Computed values

Compound & Space group & System & experiment & Method & Computed E$_{g}$^dir [eV] \\
\hline
Sc3AlN4 & P-43m & - & - & WC & 2.447 \\
Cd$_{4}$HgTe$_{6}$Zn & #6 & uniaxially strained by +1.5% along [010] & - & r2SCAN+D3(BJ) & 0.852 \\
titanium orthosilicate & #65 & uniaxially strained by -1% along [001] & - & DFT-LDA & 0.961 \\
orthorhombic germanium monosulfide & - & - & smallest direct gap = 1.7 eV (single crystal, 20 K, photoreflectance) & GW (G0W0 from PBE) & 1.534 \\